orthorhombic WMg [Cmmm]; DFT-PBE; density of states within about 0.2 eV of the Fermi level: 0.550 states/eV per atom; mean Fermi velocity: 5.152 10⁵ m/s
beta-FeB [Pnma], ferromagnetically ordered; DFT-r2SCAN; net magnetic moment: 0.96 μB/atom; vs lab value: FeB (FeB type, Pnma): saturation moment per atom = 0.56 μB (bulk magnetic measurements)
orthorhombic GeZr₃O₈ [Amm2]; PBE0@PBE; computed band gap: 4.82 eV
orthorhombic ordered Hf₀.₂₅Zr₀.₇₅O₂ [Pmmm]; DFT-r2SCAN; formation energy: -3.70 eV/atom
orthorhombic ordered Mg₀.₅Hg₀.₅O [Amm2]; DFT-PBE; formation energy: -1.31 eV/atom
hexagonal MoTiN₂ [P6̄], -1.5% axial strain in the [11̄00] direction; rev-vdW-DF2; computed band gap: 0.00 eV
delta′-NbN; PET-MAD-S 1.6 (machine-learned potential) (remark: without LO-TO splitting); highest zone-center phonon frequency: 663 cm-1
CaPd2Ge2 [I4/mmm]; DFT-PBE; formation energy: -0.70 eV/atom
rhombohedral AlZnScO₄ [R3m], ε_biax = -1.2% in the (0001) plane; DFT-PBEsol; volume: 10.6 Å³/atom
hexagonal PF₅ [P6₃/mmc], shear strain of +4.5% between the [11̄00] and [0001] directions; SevenNet-l3i5+D3(BJ) (machine-learned potential); energy relative to the unstrained cell: 0.226 meV/atom; shear stress: 0.114 GPa
orthorhombic NbSi₃C₂Ge₂ [Cmm2]; DFT-r2SCAN; volume: 15.6 Å³/atom
monoclinic Sn₂Au₃Ni₃ [Pm]; DFT-PBEsol; formation energy: -0.08 eV/atom
Lu2MnS4 [Fd-3m]; DFT-PBEsol; lattice constant a: 10.75 Å; density: 5.705 g/cm³; mean distance to the nearest neighbour: 2.467 Å; shortest distance from S to its first shell of neighbours: 2.394 Å; longest distance from S to its first shell of neighbours: 2.649 Å; vs lab value: a = 10.921 Å (diffraction), density = 5.44 g/cm³ (spinel)
monoclinic ordered Ge₀.₂₅Si₀.₇₅O₂ [P2/m], ε_biax = +2% in the (001) plane; DFT-PBE; lattice constant a: 4.377 Å; lattice constant b: 2.802 Å; lattice constant c: 8.455 Å; density: 4.563 g/cm³; mean distance to the nearest neighbour: 1.821 Å; shortest distance from Si to its first shell of neighbours: 1.802 Å
monoclinic ordered Ga₀.₇₅Al₀.₂₅Sb₀.₂₅P₀.₂₅As₀.₅ [Pm], ε_biax = -0.75% in the (001) plane; DFT-PBEsol; energy relative to the unstrained cell: 1.312 meV/atom; mean in-plane stress, positive in tension: -1.108 GPa
trigonal ordered Mg₀.₂₅Cd₀.₅Zn₀.₂₅O [P3m1]; RPBE+D3(BJ); computed band gap: 0.25 eV